When a two-dimensional structure of MoS6Sn2 (C2/m) (1-layer) is calculated with rev-vdW-DF2, the net spin moment is 0.10 Bohr magnetons per atom. When Ga substituting for Si (site 6 of 6) in SiC (Cm) (1 in 12) is calculated with HSE06 hybrid DFT (remark: doubtful), the net μ_spin per cell is 0.248 μB and the maximum atom-resolved spin moment is 0.036 μB. When a neutral N vacancy (site 3 of 6) in GaAlN2 (Cm) (24-atom cell) is calculated with HSE06 hybrid DFT (remark: doubtful), the net μ_spin per cell is 0.500 μB and the maximum atom-resolved spin moment is 0.047 μB. We ran DFT-LDA on MgO2Pb (P4mm) and found that its theoretical electronic band gap is 1.63 eV. We ran DFT (PBE) on AlGaIn2N4 (Pm) and found that its avg. distance from Ga to its 4 NNs is 2.001 angstrom and its avg. distance from Al to its 4 NNs is 1.943 angstrom. When InN2Sc (P3m1) is calculated with MACE-MPA-0+D3(BJ) (machine-learned potential), the min. optical phonon freq. at Γ (imag. as negative) is 111.9 cm⁻¹. When the (11-20) surface of LiRh (P-6m2) (3.9 Å film) is calculated with DFT (PBEsol), the surface energy per unit area is 1.78 J m⁻². When CsO3Sb (Pm-3m) is calculated with DFT (PBEsol), the arithmetic mean of the Voigt and Reuss shear moduli is 93.46 GPa, the Hill Young's modulus EH is 225.4 GPa, the elastic stiffness c11 is 246.3 GPa, the elastic stiffness c12 is 68.54 GPa, the elastic stiffness c44 is 96.63 GPa and the Voigt-Reuss-Hill Poisson ratio ν_VRH is 0.206. We ran DFT-LDA on the (110) surface of Si2N2O (Cmc21) (18.7 Å film) and found that its average nearest-neighbor distance is 1.655 angstrom, its slab thickness d between the centres of the outermost atoms is 17.12 angstrom and its minimum distance between any two atoms is 1.600 angstrom. We ran DFT (PBEsol) on TaNbCo6 (P4/mmm) and found that its unit-cell parameter a is 5.070 angstrom, its c lattice constant is 3.585 angstrom, its volumetric mass density is 11.30 g/cm3, its average nearest-neighbor distance is 2.533 angstrom and its avg. distance from Nb to its 12 NNs is 2.534 angstrom. When Ge replacing As in AlAsIn2P2 (P3m1) (1 of 4 replaced) is calculated with r2SCANh (remark: doubtful), the theoretical maximum bandgap in the neighbourhood of the Fermi energy is 0.913 eV, the net μ_spin per cell is 0.000 μB and the maximum atom-resolved spin moment is 0.000 μB. When CdSe3Te2Zn4 (R3m) is calculated with DFT (PBEsol), the arithmetic mean of the Voigt and Reuss shear moduli is 21.62 GPa, the Hill Young's modulus EH is 57.25 GPa, the elastic stiffness c11 is 85.05 GPa, the elastic stiffness c12 is 38.91 GPa, the elastic stiffness c13 is 34.67 GPa and the elastic stiffness c33 is 103.1 GPa. We ran DFT (PBEsol) on the (001) AuSb2 surface (Pa-3) (film thickness 6.7 Å) and found that its density of states within about 0.2 eV of the Fermi energy is 0.620 states/eV per atom. We ran r2SCAN meta-GGA on a two-dimensional structure of AsB (P63/mmc) (1-layer) and found that its theoretical minimum direct band gap is 0.989 eV. Experiment gives bulk AsB (zinc blende, F-43m) a smallest direct gap of 4.12 eV (300 K, spectroscopic ellipsometry). When a neutral As vacancy in chalcopyrite BeSiAs2 (I-42d) (32-atom cell) is calculated with r2SCAN meta-GGA, the net μ_spin per cell is 0.999 μB and the maximum atom-resolved spin moment is 0.136 μB. When the (11-20) surface of Zr2CN (R-3m) (8.2 Å film) is calculated with DFT (PBEsol), the surface energy per unit area is 3.19 J m⁻².